Calculated properties

With DFT (PBEsol), we obtain for a (111) thin film of AuGa<sub>2</sub> (around 14 Å in thickness) a lattice constant a of 4.303 Å, a mean distance to the nearest neighbour of 2.623 Å and a height between the outermost atoms of 12.15 Å.
With PET-OMAD-S (machine-learned potential), we obtain for CuAu-ordered AlGaN2 [P-4m2] a volume of 10.9 Å³ per atom.
Calculations on BaPSe<sub>3</sub> [P2<sub>1</sub>/c] with MACE-MPA-0+D3(BJ) (machine-learned potential) yield a volume of 28.7 Å³ per atom. Experiment gives it a volume of 28.68 Å³/atom (diffraction).
With revPBE, we obtain for the (001) surface of Nb4AlTe8 [F-43m] (5.6 Å film) a work function of 4.67 eV.